Calculated properties

- ScFe6Sn6 (P6/mmm): PBE volume 17.1 Å³/atom
- CoSO4 (Cmcm), at 1.5 GPa: PET-OMat-S (machine-learned potential) volume 11.3 Å³/atom; vs measured: CoSO4 (Pnma) at ambient pressure: volume 11.45 Å³/atom (diffraction)
- Sc2In2GaN5 (No. 8): PBE (remark: doubtful: it includes the strain energy of another functional's geometry) formation energy -0.57 eV/atom
- CdZnS2 (No. 156): r2SCAN (remark: without LO-TO splitting) highest zone-center phonon frequency 340 cm-1
- Tl2HgBiF6 (No. 225): PBEsol density of states at the Fermi level 0.278 states/eV per atom
- SnPb4CGe4 (No. 160): PBEsol volume 28.3 Å³/atom
- Rb2VPAs (Immm), at 3 GPa: PBE theoretical band gap 0.00 eV
- AgCrSe2 (No. 160), at the lattice parameters of AgCrS2: PBEsol theoretical band gap 0.00 eV; vs measured: unstrained AgCrSe2 (ordered layered phase, R3m): band gap 0.5 eV (single crystal, optical conductivity from reflectivity)
- Pt3Fe (No. 65): PBEsol theoretical band gap 0.00 eV
- WSe3 (P-421m): PBE volume 43.2 Å³/atom
- TaPbS3Te (No. 156), at 0.5 GPa: r²SCAN+D3(BJ) density of states within about 0.2 eV of the Fermi level 0.496 states/eV per atom
- Ag3NbSe4 (No. 46): PBE (remark: doubtful: it includes the strain energy of another functional's geometry) energy relative to the P-43m order 205.8 meV/atom